| formula | space group | case | method | remark | calculated energy band gap [eV] | experiment |
|---|---|---|---|---|---|---|
| ordered MoS$_{0.5}$Te$_{1.5}$ | C2/m | ultrathin sheet, 1 ML | GW (G0W0 from PBEsol) | - | 1.78 | - |
| (1 0 0)-oriented Ca$_{3}$Ag$_{2}$ surface | P4/mbm | 8.0 Å slab | HSE12s+SOC | - | 0.00 | - |
| Cu$_{2}$CrS$_{4}$ | I$\bar{4}$2m | ultrathin sheet, 1 ML | rVV10 | - | 0.31 | - |
| ordered Mg$_{0.5}$Zn$_{0.25}$Cd$_{0.25}$S$_{0.75}$Se$_{0.25}$ | P4/mmm | - | HSEsol | - | 0.00 | - |
| (1 1 0)-oriented Ti$_{2}$ZnAl surface | P4/mmm | 3.9 Å slab | r²SCAN | - | 0.00 | - |
| CaCdI$_{4}$ | C2/m | - | GW (G0W0 from r2SCAN) | - | 4.13 | - |
| ordered In$_{0.5}$Ga$_{0.5}$Bi | - | (110) slab, thickness ≈ 13 Å, indices referred to the ordered cell, As substituted for the outermost Bi | r²SCAN | - | 0.00 | - |
| (1 1 0)-oriented MnFe$_{2}$PtNi$_{2}$ surface | P4mm | 5.6 Å slab | HISS | not the ground state | 0.00 | - |
| AlGa3S4I4 | Cm | - | HSE06+D3(BJ) | - | 2.12 | - |
| (1 0 0)-oriented YTaN$_{2}$O surface | Pnma | 11.4 Å slab | HSE06 | - | 3.19 | bulk YTaN2O (alloy, Pnma): band gap 2.1 eV (diffuse reflectance) |
| (11$\bar{2}$0)-oriented beta-diniobium carbide surface | - | 8.1 Å slab | HSE06 | - | 0.00 | bulk NbC0.5 (alloy, orthorhombic): band gap 0 eV (a metal, no gap) |
| TaAu4 | I4/mmm | - | HSEsol | - | 0.00 | - |